DFT results

Crystal	Space group	System	Functional	Remark	Result	lab value
lanthanum aluminum indium nitride (LaAlInN3)	P3m1	-	PET-MAD-S 1.6 (machine-learned potential)	-	cell volume per atom 12.8 A^3/atom	-
titanium vanadium silicide (TiVSi4)	Amm2	-	DFT-PBEsol	doubtful: it includes the strain energy of another functional's geometry	E_form -0.52 eV/atom	-
monoclinic HfO2	P21/c	+2% biaxial strain in the (001) plane, other dimensions held	DFT-PBE	-	calculated minimum direct band gap 4.136 eV	unstrained HfO2 (monoclinic, P21/c): smallest direct gap = 5.61 eV (powder, 300 K, diffuse reflectance)
ordered Hf0.5Ti0.5Ge0.5Si1.5	C2	-	DFT-r2SCAN	-	density of states within about 0.2 eV of the Fermi energy 0.325 states/eV per atom	-